DFT results

With DFT-r2SCAN, we obtain for ReP4 (space group P-1) a net magnetization of 0.00 μ_B/atom.
With DFT-r2SCAN, we obtain for ZrMoN2 (zirconium molybdenum nitride) (space group Pnma) a density of 8.11 g/cm^3, an energy relative to the most stable decomposition products of -34 meV atom⁻¹, an E_coh of 6.51 eV per atom and a N(EF) of 0.29 per eV per atom.
With a hybrid's calculation of manganese's light (HSE06 ΔSCF on r2SCAN+U's structure, scaled to measurement), we obtain for Ca3In2Cl8 (space group C2/m) a luminescence energy of divalent manganese of 1.952 eV.
With DFT-r2SCAN, we obtain for Zr6Co23 intermetallic (space group Fm-3m) an average vacancy-set energy of 2.01 eV.
With RPA on RPBE's orbitals, for r2SCAN's lowest face, we obtain for HfCu2 (space group I4/mmm) a RPA surface energy of 1.79 J/m².
Calculations on Hg8Cd7MoTe8Se8 (space group P1) with r2SCAN+rVV10 yield an atomic volume of 31.3 Å3/atom.
Calculations on HfSe2S (space group P21/m) with r2SCAN+D4 yield a net magnetization of 0.00 μ_B/atom.
Calculations on Sr16SnSi7O32 (space group P1) with r2SCAN0 yield an atomic volume of 14.1 Å3/atom.
Calculations on InSiS3 (space group P-31m) with r2SCAN+rVV10 yield a density of 3.64 g/cm^3, an energy relative to the most stable decomposition products of -1 meV atom⁻¹ and an E_coh of 4.06 eV per atom.
With r2SCAN+rVV10, we obtain for RhCd8Sn7Sb8As8 (space group P1) a net magnetization of 0.00 μ_B/atom.
With r2SCAN+rVV10, we obtain for Eu2Br5 (europium bromide) (space group P21/m) a density of 5.32 g/cm^3, an energy relative to the most stable decomposition products of -75 meV atom⁻¹, an E_coh of 3.87 eV per atom and a N(EF) of 1.41 per eV per atom.
With r2SCAN+rVV10, we obtain for ZnPbSb2 (zinc lead antimonide) (space group I-42d) an incompressibility of 45 GPa.
Calculations on La2ZrO5 (lanthanum zirconium oxide) (space group Pnma) with DFT-r2SCAN yield an ion-clamped dielectric constant (r²SCAN) of 4.25.
With DFT-r2SCAN, we obtain for SmCuAl3 intermetallic (space group I4mm) (remark: 4f moments left out) a net magnetization of 0.00 μ_B/atom.
Calculations on Cs2RbAs2Cl9 (space group P-3m1) with r2SCAN+rVV10 yield an atomic volume of 28.9 Å3/atom.
Calculations on the Cl interstitial (Cl_{i}) in C49 HfSi2 (space group Cmcm) with DFT-r2SCAN (remark: with the framework broken) yield a single-atom chlorine binding energy in the host of -4.36 eV.